tetragonal LaRh2InPb [I4mm] was studied in LAK, where its calculated band gap equals 0.00 eV. Within PBEsol, orthorhombic InGa3As4 [Amm2] (+3% biaxial strain parallel to (001)) is found to have a wavenumber of the lowest-lying optical phonon at the Brillouin zone centre (negative if imaginary) of 48.01 cm⁻¹. Li2ZnGe [Cmcm] was studied in SevenNet-0 (machine-learned potential), where its bulk elastic modulus equals 34 GPa. orthorhombic NbWV2O8 [Cmm2] (-1.2% biaxial strain parallel to (100)) was studied in PBEsol, where its DOS within ~0.4 eV of EF equals 0.437 states/eV per atom, its spin polarization near the Fermi level equals 6.35 %, its highest spin magnetic moment among all atomic sites equals 1.278 Bohr magnetons, its strain energy per atom equals 5.780 meV atom⁻¹ and its mean in-plane stress (negative in compression) equals -6.921 GPa. Within PBE, cubic SrCaHfTiO6 [F-43m] is found to have an average volume per atom of 13.0 Å³/atom. orthorhombic MgZnSiO4 [I2_12_12_1] (sheared by +3% between the [010] and [100] axes) was studied in rigid-ion Morse (force field), where its strain energy per atom equals 2.184 meV atom⁻¹ and its tangential stress equals 2.028 GPa. 4H-silicon carbide [P6_3mc] (-1% biaxial strain parallel to (10-10)) was studied in GFN1-xTB (tight binding), where its average volume per atom equals 11.1 Å³/atom. When unstrained SiC (R3m) is measured, the volume is 10.33 Å³/atom (diffraction). orthorhombic CaMnBiBr [Pmm2] was studied in MACE-MPA-0 (machine-learned potential) (remark: not the ground state; doubtful: it relaxed to a cell whose proportions differ from the given one's by over 8%), where its wavenumber of the lowest-lying optical phonon at the Brillouin zone centre (negative if imaginary) equals 33.22 cm⁻¹. Within PBE, Ti2IrPtSi4 [Pm] is found to have an average volume per atom of 14.6 Å³/atom. Within PBEsol, orthorhombic Ta2O5 (tantalum pentoxide) [Cmmm] is found to have an average volume per atom of 13.8 Å³/atom. Experimentally, Ta2O5 (Pmmm) has a volume of 12.73 Å³/atom (diffraction). Within PBE, HoNiSn4 [Cmmm] is found to have a lattice parameter along the a axis of 4.406 Å, a lattice parameter b of 28.57 Å and a lattice parameter c of 4.483 Å. Within WC, Mo3Si [Pm-3n] (on the lattice of Cr3Si) is found to have a DOS within ~0.2 eV of EF of 0.391 states/eV per atom. monoclinic Ge3Si13 [Cm] (+1% strain applied along the [100] axis) was studied in rev-vdW-DF2, where its calculated minimum vertical band gap equals 0.565 eV. hexagonal Ni6Ge2P [P-62m] (at 4 GPa) was studied in LDA, where its DOS within ~0.2 eV of EF equals 0.210 states/eV per atom. Within revTPSS, antifluorite dicalcium germanide is found to have an average volume per atom of 29.9 Å³/atom. Experimentally, Ca2Ge (P63mc) has a volume of 31.39 Å³/atom (diffraction). Within LDA, a nanosheet of GeS (germanium monosulfide) (remark: without LO-TO splitting) is found to have a highest Γ-point phonon frequency of 330 cm⁻¹. trigonal YSc2N3 [P-3m1] was studied in PBE, where its E_f equals -1.81 eV/atom. Within PBEsol, rhombohedral Li2TaNbS6 [R-3] (-0.5% strain applied along the [0001] axis) is found to have a DOS within ~0.2 eV of EF of 0.058 states/eV per atom, a strain energy per atom of 0.161 meV atom⁻¹ and a uniaxial normal stress (compression negative) of -0.480 GPa. orthorhombic Sn2SeTe [Pmn2_1] (lattice fixed to that of Ge2SeTe) was studied in rev-vdW-DF2, where its calculated band gap equals 0.00 eV. InGa2AlP4 [Cm] was studied in r2SCAN (remark: doubtful: it includes the strain energy of another functional's geometry), where its E_f equals -0.51 eV/atom. cubic NaSrLaWO6 [F-43m] was studied in revPBE (remark: doubtful), where its average electron effective mass equals 0.71 m₀. Within SevenNet-0 (machine-learned potential), trigonal Ni3PtSeTe3 [P3m1] is found to have an average volume per atom of 18.7 Å³/atom. tetragonal Nd2BiO2 [I4/mmm] (-1% biaxial strain parallel to (001)) was studied in PBEsol, where its DOS within ~0.2 eV of EF equals 2.252 states/eV per atom, its spin polarization near the Fermi level equals 93.70 %, its highest spin magnetic moment among all atomic sites equals 2.895 Bohr magnetons, its strain energy per atom equals 2.201 meV atom⁻¹ and its mean in-plane stress (negative in compression) equals -1.457 GPa. Within r2SCAN+rVV10, body-centered cubic molybdenum is found to have a bulk elastic modulus of 279 GPa. As measured, it has a bulk modulus of 261 GPa (fiber).